DFT results

a Pourbaix diagram (r²SCAN+rVV10, with tabulated energies of ions and oxides) gives orthorhombic Bi2Se3 (Pnma) a peak proportion of atoms other than oxygen and hydrogen passing into solution or the gas phase in the −0.7 to 0.7 V window at pH 1 of 100 %, a PBR based on oxygen-containing solid products at the largest decomposition driving force (pH 1, −0.7 to 0.7 V) of 0.0 and a maximum Pourbaix decomposition energy at pH 1 from −0.7 to 0.7 V of 0.71 eV atom⁻¹.